{"compound": "SiBPO6", "space_group": "Fdd2", "method": "r²SCAN0", "volume [Å³ per atom]": 11.7}
{"compound": "Zr3Co", "space_group": "Cmcm", "experiment": "volume 19.83 Å³/atom (diffraction)", "method": "GGA-PBEsol", "volume [Å³ per atom]": 19.0}
{"compound": "YMgRh2IrZn", "space_group": "Cm", "method": "r²SCAN", "energy of formation [eV per atom]": -0.58}
{"compound": "Mo2NiPt3", "space_group": "Pmma", "method": "r²SCAN", "volume [Å³ per atom]": 14.4}
{"compound": "TaReSe3", "space_group": "Pm", "system": "no spin", "method": "r²SCAN+rVV10", "density [g/cm³]": 10.35, "cohesive energy [eV/atom]": 5.41, "states at Fermi level [per eV per atom]": 0.178}
{"compound": "MgAl2Se4", "space_group": "Fd-3m", "method": "r²SCAN", "net moment [μB per atom]": 0.00}
{"compound": "thallium bismuth selenide", "space_group": "P63/mmc", "system": "(10-10) slab", "method": "r²SCAN+rVV10", "surface energy [J/m²]": 0.44}
{"compound": "B6O3N4", "space_group": "Fdd2", "system": "(1 1 1) slab", "method": "r²SCAN", "remark": "may be polar", "surface energy [J/m²]": 1.42}
{"compound": "TiV3B8", "space_group": "P6/mmm", "method": "r²SCAN", "shear modulus [GPa]": 259, "Young's modulus [GPa]": 598}
{"compound": "BaFe2TiO6", "space_group": "R3m", "method": "r²SCAN+U", "remark": "the magnetic order is undecided", "net moment [μB per atom]": 0.25}
{"compound": "Mg2Ti3", "space_group": "P4/nmm", "method": "r²SCAN", "net moment [μB per atom]": 0.00}
{"compound": "NaCr4N4", "space_group": "I4/m", "system": "(1 2 0) slab", "method": "r²SCAN", "surface energy [J/m²]": 1.22}